NaCaAlF6 (P-31c); r²SCAN; density ρ: 2.98 g/cm^3; E_hull (compound itself excluded from the hull): 14 meV/atom; cohesive energy (E_coh): 5.15 eV/atom
monoclinic Al4 Ba6 O15 Sc2 (P2/c, #13); a fit to the RPA's screening (on r2SCAN's bands); range-separation parameter: 1.37 Å⁻¹
orthorhombic Au6 Cu5 (Immm, #71), (011) facet; LDA; surface energy γ: 1.4 J/m^2
PbTiO3 (Amm2); r²SCAN; atomic volume: 13 A^3/atom; vs measured: PbTiO3 (P4mm): volume = 12.62 Å³/atom (298 K, diffraction)
Zn3Mo2O9 (P21/m), (10-2) surface; r2SCAN+U; surface energy γ: 0.5 J/m^2
cubic Ag2 Cd1 Pm1 (Fm-3m, #225); r²SCAN; atomic volume: 22 A^3/atom
CuAs (P63/mmc); r²SCAN; E_form: 0.1 eV/atom
orthorhombic Ga1 Mg2 N4 P1 (Pmn2_1, #31), (010) facet; r²SCAN; surface energy γ: 1.6 J/m^2
rhombohedral K1 Se2 Sm1 (R-3m, #166); HSE06 (remark: 4f levels left out); calculated smallest valence-to-conduction band separation at the same k-point: 3.37 eV; calculated E_gap with SO coupling: 2.48 eV
rhombohedral As3 Be3 Sc1 (R-3, #148); r2SCAN+rVV10; E_form: -0.6 eV/atom
tetragonal Ba1 Pt1 Sn3 (I4mm, #107); r2SCAN+rVV10; elongation of the equilibrium crystal shape: 1.11; flatness of the equilibrium crystal shape: 1; proportion of the equilibrium particle surface occupied by the dominant facet type: 40 %; weighted surface energy of the Wulff shape: 0.84 J/m^2; energy of formation of a 5 nm nanocrystal: -0.585 eV/atom; equilibrium morphology sphericity: 0.95
monoclinic Ba19 In9 N9 (C2/m, #12), (100) facet; r2SCAN+rVV10; surface energy γ: 0.6 J/m^2
triclinic Cd1 Cs3 Te3 (P-1, #2); G0W0 with spin-orbit coupling; calculated band gap Eg: 2.5 eV
tetragonal In1 Sc2 Se1 (P4/nmm, #129); r²SCAN; density ρ: 5.27 g/cm^3; E_hull (compound itself excluded from the hull): 186 meV/atom; cohesive energy (E_coh): 4.25 eV/atom; density of states at the Fermi level: 0.67 per eV per atom
GaAl3N4 (Pm), (001) surface; r²SCAN; semilocal electron affinity χ = E_vac − EC: 2.05 eV; semilocal ionization energy: 6.21 eV
Ba5Si2N6 (P212121); G0W0@r2SCAN (with r2SCAN's spin-orbit coupling added); calculated spin-orbit-corrected G0W0 minimum direct gap: 2.63 eV; lowest direct bandgap relative to the fundamental bandgap (one-shot GW with spin-orbit interaction): 0.07 eV
hexagonal Na2 O2 (P-62m, #189); HSE06; atomic volume: 12 A^3/atom; vs measured: volume = 12.40 Å³/atom (diffraction)
tetragonal B2 Mn5 Si1 (I4/mcm, #140); r2SCAN+rVV10; bulk modulus: 175 GPa
tetragonal Ge2 Hf3 (P4/mbm, #127), (001) facet, slab: large; RPBE; Ead of Cl using RPBE: -2.92 eV
triclinic Ca2 Ga2 S3 Se2 (P1, #1); HSE06; net magnetic moment μ: 0.0 μB/atom
B31 NiSi; GGA-PBEsol; weighted surface energy of the Wulff shape: 1.98 J/m^2; proportion of the equilibrium particle surface occupied by the dominant facet type: 30 %; flatness of the equilibrium crystal shape: 1.05; elongation of the equilibrium crystal shape: 1.07; equilibrium morphology sphericity: 0.96; energy of formation of a 5 nm nanocrystal: -0.407 eV/atom
hexagonal Ba4 O9 Ta2 (P6_3/m, #176); r²SCAN; E_form: -3.2 eV/atom
tetragonal Ag16 Cd1 Mg7 O32 (I-4, #82); r²SCAN; E_form: -0.8 eV/atom
rhombohedral Ir1 Pt1 (R-3m, #166), (0001) facet, slab: large; r²SCAN; r²SCAN adsorption energy of OH: 0.82 eV; r²SCAN adsorption energy of OOH: 3.94 eV; r²SCAN relative adsorption energy ΔΔE_ads(OH − OOH): -3.116 eV